First-principles data

compound	symmetry	system	theory	ionization energy [eV]	lab value
monoclinic ordered YGa0.5Al0.5N2 (0 1 0)	#8	7.0 Å film	DFT-PBEsol	3.7	-
rock-salt potassium chloride (1 1 0)	#225	11.0 Å film	DFT-PBEsol	5.8	KCl (Fm-3m): ionisation energy 8.72 eV (photoelectric threshold)
cubic Ag2O	Pn-3m	(111) surface, 5.4 Å film	DFT-PBEsol	5.4	-
orthorhombic ordered HgSe0.5Te0.5 (1 1 0)	#26	7.7 Å film	PBE+D4	5.0	-
orthorhombic Pb2CdAs2 (1 0 0)	#36	6.7 Å film	DFT-PBE	4.1	-
orthorhombic CdZn2Se3 (0 1 0)	#44	18.7 Å film	PBEsol+D3(BJ)	5.7	-
alpha-quartz germanium oxide (0001)	-	7.7 Å film	DFT-PBE	8.2	-
GaAl2P3	Imm2	(010) surface, 11.6 Å film	DFT-PBEsol	5.5	-
rhombohedral MgS2 (11-20)	#166	7.9 Å film	hybrid DFT (HSE06)	5.9	-
hexagonal InAlO3 (10-10)	#194	5.6 Å film	DFT-PBEsol	6.1	-
orthorhombic SiO2 (silicon dioxide)	#33	(0 1 0)-oriented surface, 17.8 Å film	DFT-PBE	8.1	SiO2 (amorphous): ionisation energy 9.4 eV
CuPt-ordered Ga0.5Al0.5As (11-20)	-	4.1 Å film	DFT-PBE	5.4	-
rhombohedral ordered In0.2Ga0.6Al0.2P (11-20)	#160	3.9 Å film	DFT-PBEsol	5.7	-
orthorhombic In3PAsSb (0 1 0)	#44	4.4 Å film	hybrid DFT (HSE06)	5.2	-
chalcopyrite AGS (1 1 0)	-	6.0 Å film	DFT (LDA)	6.3	-
In2GaP2As	P3m1	(11-20) surface, 6.2 Å film	DFT-PBEsol	5.2	-
orthorhombic Sr2Ge (distrontium germanide)	#62	(0 1 0)-oriented surface, 10.2 Å film	revPBE+D3	1.4	-
orthorhombic AIS (0 1 0)	-	4.1 Å film	SCAN	6.2	-
Mg2CdZn3O6	P31m	(10-10) surface, 5.0 Å film	DFT-PBEsol	5.8	-
zinc-blende gallium(III) phosphide (1 1 0)	-	9.7 Å film	HSE06@PBE	5.8	ionisation energy 6.01 eV ((110) face)
orthorhombic ordered Ge0.5Si0.5O2 (1 0 0)	#31	6.9 Å film	PBE+D3(BJ)	6.7	-
SrMgSeTe	R3m	(11-20) surface, 8.7 Å film	hybrid DFT (HSE06)	5.1	-
Ge3Si	P3m1	(11-20) surface, 8.0 Å film, hydrogen-capped	hybrid DFT (HSE06)	5.1	-
orthorhombic silver(I) sulfate (0 0 1)	-	9.2 Å film	LAK	6.7	-
α-germanium (1 1 1)	-	10.0 Å film, hydrogen-capped	DFT-PBE	4.5	-
trigonal ordered Ba0.5Ca0.5Ga2P2 (11-20)	#164	3.9 Å film	DFT-PBE	3.3	-
CuPt-ordered In0.5Ga0.5Sb (11-20)	-	4.5 Å film	DFT-PBE	4.8	-
rhombohedral BiSb (bismuth antimonide)	#160	(11-20)-oriented surface, 11.1 Å film	DFT-PBEsol	4.4	-
CdI2-type magnesium iodide	-	2D slab, 4 layers	HSE06@PBE	7.0	-
rhombohedral Sb2Te3 (antimony tritelluride)	#166	2D slab, 1 layer	rSCAN	5.0	-
tetragonal Pb3S2Se (1 1 0)	#139	6.1 Å film	DFT-PBE	4.4	-
rhombohedral PbSnSSe (11-20)	#160	6.4 Å film	DFT-PBE	4.4	-